First-principles data

MgNiCr4O8 (space group F-43m), +3.6% biaxial strain in the (111) plane, other dimensions held; LDA; largest single-site spin moment (m_max): 2.742 μ_B
GaScBN3 (space group P3m1), on the lattice of GaAlBN3; PBE0; calculated band gap: 4.4 eV
SnSi4Ge5 (space group R3m), -1.5% biaxial strain in the (10-10) plane; PBEsol; volume: 22 Å^3/atom
Y3GaAs4 (space group P3m1), at 8 GPa; SCAN; volume: 26 Å^3/atom
ZnSiN2 (space group No. 160); vdW-DF-C09; electron band mass: 0.22 m₀
Pb2CoF6 (space group Cmce); PBE+U; volume: 16 Å^3/atom
Ni4CuIn5 (space group No. 83); TPSS; volume: 15 Å^3/atom
In2O3 (space group No. 61); PBE; E_form: -1.5 eV/atom [measured: In2O3 (Ia-3): formation enthalpy = -925.8 kJ/mol (298 K, Kubaschewski thermochemical tables)]
K2S3 (space group Pnma); PBE (remark: doubtful: it includes the strain energy of another functional's geometry); E_form: -0.8 eV/atom [measured: K2S3 (Cmc21): formation enthalpy = -467.3 kJ/mol (powder, 298.15 K, National Bureau of Standards selected value from evaluated thermochemical measurements)]
Ge5SiN8 (space group Pm), +1.5% uniaxial strain along [010]; HSE06@PBE; calculated band gap: 3.6 eV
ordered Mg0.5Zn0.5O (space group No. 8), ε_[100] = +1.5%, uniaxial; rigid-ion Morse (force field); strain energy: 0.722 meV atom⁻¹; applied uniaxial stress (σ > 0 for tension): 1.302 GPa
ZrTiCu2 (space group Pmma); PBEsol; N(E_F): 1.047 states/eV per atom